Compound & Symmetry & System & Functional & Remark & Highest zone-center phonon [cm⁻¹] & measured \\
\hline
tetragonal ordered Zr$_{0.5}$Ti$_{0.5}$O$_2$ & P-4m2 & under 10 GPa & rigid-ion Morse (force field) & without LO-TO splitting & 916 & Zr0.5Ti0.5O2 (zirconium titanate, Zr/Ti disordered, Pbcn) at ambient pressure: highest zone-centre phonon 790 cm⁻¹ (powder, Raman spectroscopy) \\
orthorhombic ZrSnO$_4$ & Cmmm & - & MACE-MPA-0 (machine-learned potential) & without LO-TO splitting & 711 & - \\
cubic NbN & Fm-3m & - & r2SCAN & without LO-TO splitting & 384 & - \\
trigonal CaZn$_5$O$_6$ & P31m & - & rigid-ion Morse (force field) & without LO-TO splitting & 689 & - \\
orthorhombic ScPb$_2$NbO$_6$ & Amm2 & (001) in-plane biaxial strain of -1% & PBEsol & without LO-TO splitting & 755 & - \\
cubic ordered Mg$_2$Ge$_{0.5}$Si$_{0.5}$O$_4$ & F-43m & - & MACE-MPA-0+D3(BJ) (machine-learned potential) & without LO-TO splitting & 764 & - \\
tetragonal CoCuAl & I4mm & - & PBEsol & without LO-TO splitting & 328 & - \\
hexagonal delafossite CuScO$_2$ & - & - & PBEsol & without LO-TO splitting & 740 & - \\